Calculated properties

Compound & Space group & Case & Theory & Result & experiment \\
\hline
InGaAlAs3 & P3m1 & Sn substituting for Al, 1 in 4 & PBE & cell parameter a 4.216 angstrom; lattice parameter c 10.29 angstrom; avg. dopant–NN distance (4 neighbors) 2.698 angstrom; volume change per atom 3.115 % & - \\
CoPtSi$_2$ & - & (010)-oriented slab, around 12 Å in thickness, indices relative to the ordered structure's axes & PBEsol & cell parameter a 3.361 angstrom; b lattice parameter 5.272 angstrom; mean NN distance 2.278 angstrom; vertical distance between the top and bottom atoms 10.51 angstrom & - \\
hexagonal close-packed Rh & - & - & PBE & cell parameter a 2.730 angstrom; lattice parameter c 4.396 angstrom; crystal density 12.04 g/cm³; mean NN distance 2.705 angstrom; min. internuclear distance 2.705 angstrom & Rh (fcc, Fm-3m): density = 12.4 g/cm³ (293 K) \\
NbSi$_3$C$_4$ & P3m1, #156 & - & r2SCAN & cell parameter a 3.148 angstrom; lattice parameter c 10.59 angstrom & - \\
CdZnSiO4 & I212121 & - & PBEsol & cell parameter a 6.713 angstrom; b lattice parameter 7.038 angstrom; lattice parameter c 7.424 angstrom & - \\
Ge5Si & Imm2 & B substituting for Si, 11.1% B & PBE & cell parameter a 4.006 angstrom; b lattice parameter 12.06 angstrom; lattice parameter c 5.688 angstrom; avg. dopant–NN distance (4 neighbors) 2.170 angstrom; volume change per atom -1.623 % & - \\
NiSi$_2$ & R$\bar{3}$m, #166 & at a (111) biaxial strain of -2% & PBE & cell parameter a 3.772 angstrom; lattice parameter c 9.594 angstrom & - \\
Sn$_2$SSe$_2$Te & P3m1, #156 & with -1% equibiaxial strain parallel to (0001) in the ordered crystal's frame & PBE+D3(BJ) & cell parameter a 3.816 angstrom; lattice parameter c 12.16 angstrom & - \\
half-Heusler ScAuSn & F$\bar{4}$3m, #216 & - & PBE & cell parameter a 6.512 angstrom & a = 6.419 Å (diffraction) \\
AgCuAl$_2$ & P4mm, #99 & - & LDA & cell parameter a 2.770 angstrom; lattice parameter c 7.530 angstrom; crystal density 6.477 g/cm³; mean NN distance 2.635 angstrom; min. internuclear distance 2.524 angstrom & - \\
CdAl2O4 & I41/amd & Li substituting for Cd, 1 in 4 & PBE & cell parameter a 5.931 angstrom; lattice parameter c 8.395 angstrom; avg. dopant–NN distance (4 neighbors) 2.017 angstrom; volume change per atom -3.027 % & - \\
cubic antiperovskite Ba$_3$NAs & - & - & r2SCAN & cell parameter a 5.412 angstrom; crystal density 5.247 g/cm³; mean NN distance 2.930 angstrom; mean bond length at the As site for 12-fold coordination 3.827 angstrom & - \\
Ta2WTiSi4 & Pmm2 & Sc substituting for Ta (next to 6 Si, 2 Ta and 4 W), 1 in 8 & PBE & cell parameter a 3.055 angstrom; b lattice parameter 8.104 angstrom; lattice parameter c 5.025 angstrom; avg. dopant–NN distance (12 neighbors) 2.841 angstrom; volume change per atom 0.273 % & - \\
Zn$_3$S$_2$Se & Imm2, #44 & substitutional cadmium on the zinc site (Cd$_{Zn}$) (next to 2 S and 2 Se), substitution level 1/15 & PBEsol & cell parameter a 3.872 angstrom; b lattice parameter 11.64 angstrom; lattice parameter c 5.476 angstrom; avg. dopant–NN distance (4 neighbors) 2.538 angstrom; volume change per atom 1.623 % & - \\
tetragonal Ru$_2$Si$_3$ & - & substitutional cobalt on the ruthenium site (Co$_{Ru}$) (6-fold site), Co doping level: 12.5% & PBEsol & cell parameter a 5.526 angstrom; lattice parameter c 8.776 angstrom; avg. dopant–NN distance (6 neighbors) 2.354 angstrom; volume change per atom -1.679 % & - \\
Sn3SiGe4 & P-43m & Sb substituting for Si, 1 in 4 & PBEsol & cell parameter a 6.023 angstrom; avg. dopant–NN distance (4 neighbors) 2.707 angstrom; volume change per atom 2.720 % & - \\